Computed values

crystal & space group & case & method & remark & result & lab value \\
\hline
ordered Mg0.5Zn0.5O & R3m, rhombohedral & - & PBE0@PBE & - & calculated band gap 4.1 eV & Mg0.5Zn0.5O (alloy, P63mc): band gap = 4.5 eV (film) \\
Sc2InAl3N6 & Cm, monoclinic & In_Al^× center (site 2 of 3), 36-atom simulation cell, with respect to the elemental phases & r2SCAN & - & formation energy 3.5 eV & - \\
ZrO2(100) slab & P42/nmc, tetragonal & film 9.0 angstroms in thickness & vdW-DF-cx & doubtful: it includes the strain energy of another functional's geometry & surface energy 1.7 J/m2 & ZrO2 (tetragonal, P42/nmc): mean surface energy = 0.9 J/m² (nanostructure, surface enthalpy, nanocrystalline samples, area from XRD crystallite size, oxide melt solution calorimetry) \\
Zr8CN7 & P-1, triclinic & C_i^× center, 32-atom simulation cell, with respect to the elemental phases & r2SCAN & doubtful: it includes the strain energy of another functional's geometry & formation energy 4.3 eV & - \\
Na2MnTa3O8 & R3m, rhombohedral & - & PBEsol & - & density of states within about 0.4 eV of the Fermi level 0.266 states/eV per atom; spin polarisation near the Fermi level -4.11 %; largest spin moment on one atom 4.082 μB & - \\
CuZnS4 & P21/c, monoclinic & - & r2SCAN & - & mean distance from Cu to its 6 nearest neighbours 2.450 Å & - \\
HfZrSSe2Te & - & sheet & HSEsol & doubtful: it includes the strain energy of another functional's geometry & energy of mixing from Hf2SSe2Te and Zr2SSe2Te as such sheets 0.140 meV/atom & - \\
CsCl-type RuSi & - & - & LDA & doubtful: it includes the strain energy of another functional's geometry & formation energy -0.7 eV/atom & RuSi (phase not stated): formation enthalpy = -84.5 kJ/mol, or -0.438 eV/atom (298 K) \\
Heusler NbRu2Al(110) slab & - & film 6.6 angstroms in thickness & r2SCAN & - & work function 4.5 eV & - \\
Ge2N2O & Cmc21, orthorhombic & - & HSE06@PBE & - & calculated smallest direct gap 4.096 eV & - \\
CSi7(010) slab & Cm, monoclinic & film 5.4 angstroms in thickness & PET-OMat-S (machine-learned potential) & - & surface energy 1.2 J/m2 & - \\
Pb3S2Se & P-3m1, trigonal & - & PBE & doubtful: the gap is so narrow that the bands may be inverted & hole mass (harmonic mean over directions) 0.105 m_e & - \\
SnPbSSe(11-20) slab & P3m1, trigonal & film 4.1 angstroms in thickness & PBEsol & - & surface energy 0.2 J/m2 & - \\
ordered Ge0.5Si0.5O2(100) slab & Pmn21, orthorhombic & film 5.6 angstroms in thickness & revPBE+D3(BJ) & - & ionization potential 8.1 eV & - \\
Ge5SSeTe3(010) slab & Cm, monoclinic & film 6.2 angstroms in thickness & HSE06 & - & ionization potential 5.3 eV & - \\
Sn2Ge3Si7 & Cm, monoclinic & - & r2SCAN & doubtful: it includes the strain energy of another functional's geometry & formation energy 0.1 eV/atom & - \\
beta-NaFeO2-type MgSiN2 & - & - & PBEsol & - & volume 11 Å³/atom & - \\
Ta & Im-3m & (110) surface, 13.9 Å film & BLYP & - & calculated band gap 0.0 eV & bulk Ta (Im-3m): band gap = 0 eV (a metal, no gap) \\
LiAlO2(001) slab & P41212, tetragonal & film 4.7 angstroms in thickness & PBEsol & - & calculated band gap 3.5 eV & - \\
BiSb3S2Te4 & Cm & neutral Bi-on-Te antisite (site 3 of 4), 30-atom cell & PBE+D3(BJ) & - & mean outward shift of the defect site's first shell of neighbours -0.030 Å; largest shift of a host atom 0.203 Å & - \\
Mg4H2O5 & P-3m1 & - & HSE06@PBE & - & calculated band gap 6.2 eV & - \\
rhombohedral Bi & R-3m & (0001) surface, 11.6 Å film & r2SCAN & doubtful & work function 4.1 eV & Bi (R-3m): work function = 4.4 eV (average over several experimental determinations) \\
NdOI & P4/nmm & sheet, 1 layer & r2SCAN+D3(BJ) & - & electron affinity 4.9 eV & - \\
ordered Hf0.75Zr0.25O2 & Amm2, orthorhombic & Nb_Hf center (site 1 of 2), 1/6 substitution & r2SCAN & doubtful & substitution energy 3.4 eV & - \\
PdAs2 & I4/mmm, tetragonal & As_i^× center, 27-site supercell, μ_As at the As-rich limit & TPSS & doubtful: it includes the strain energy of another functional's geometry & formation energy 2.4 eV & - \\
Si2CN4(100) slab & Aea2, orthorhombic & film 8.3 angstroms in thickness & LDA & - & electron affinity 3.4 eV & - \\
2H-MoTe2 & - & Te_i^× center, periodic cell with 24 atoms & optB88-vdW & doubtful: the cells may differ in a second way, such as a distortion that only some of them made, so their differences needn't come from the stated change & calculated gap between filled and empty levels 0.000 eV & - \\
AgTa2Sb3 & P-4m2, tetragonal & - & PBEsol & - & lattice constant a 3.829 Å; lattice constant c 8.330 Å & - \\
Hf2CN & P4/mmm, tetragonal & - & CHGNet 0.3.0 (machine-learned potential) & - & elastic Debye temperature 351.1 K & - \\
GeAlAsSe(110) slab & P4/mmm, tetragonal & film 5.5 angstroms in thickness & rVV10 & - & work function 4.5 eV & - \\
AgCuAl & P3m1, trigonal & - & MACE-MPA-0 (machine-learned potential) & - & shear modulus (Hill average) 33.99 GPa; Young's modulus (Hill average) 90.98 GPa; elastic constant C11 135.3 GPa; elastic constant C12 71.78 GPa; elastic constant C13 63.12 GPa; elastic constant C33 182.4 GPa & - \\
wurtzite InSb(11-20) slab & P63mc, hexagonal & film 7.0 angstroms in thickness & LDA & - & calculated smallest direct gap 1.102 eV & bulk InSb (cubic, F-43m): band gap = 0.18 eV (300 K) \\